Computed values

compound	symmetry	experiment	theory	V/N [Å3/atom]
tychite (Na6Mg2(CO3)4(SO4))	-	volume = 11.59 Å³/atom (298 K, diffraction)	r2SCAN	11.4
AgScPaS4	Imma	-	r2SCAN	24.1
YbUPo4	Imm2	-	r²SCAN+rVV10	33.3
V5Ga2Si	I4/mcm	-	r2SCAN	13.8
MgPd6In	I4mm	-	r2SCAN	15.6
Ti3Ni	Pm-3n	-	r2SCAN	14.9
La2Pd3GaAl4	P-4m2	-	r2SCAN	19.9
ZnGa5	Cmmm	-	r2SCAN	17.2
ZrCo3B2	R-3m	ZrCo3B2 (P6/mmm): volume = 10.39 Å³/atom (diffraction)	r2SCAN	10.0
Li2HgHfF8	I-4	-	r2SCAN	11.6
Sc5Cu4Ga	P4/mmm	-	r2SCAN	17.3
MgNb2C	P6_3/mmc	-	r2SCAN	16.0
BaFe(CO3)2	P-1	-	r²SCAN+U	12.6
TbCoGe	Pnma	-	r2SCAN	17.8
Hf5In4Al	P4/mmm	-	r2SCAN	20.8
ScRhO3	Cmcm	-	r2SCAN	10.1
YScAgZn	F-43m	-	r2SCAN	21.3
LiIrIn2	Fm-3m	volume = 16.88 Å³/atom (diffraction)	r2SCAN	17.0
Na4CeSc3Se8	R-3m	-	r2SCAN	24.3
RbP3O8	P-3	-	r2SCAN	13.0
MgFe2NiC	P4/mmm	-	r2SCAN	11.5
La3Y	P-6m2	-	r2SCAN	36.8
MgRh2Se4	Fd-3m	-	r2SCAN	21.4
CaYTi2O6	Pc	-	r²SCAN+U	11.4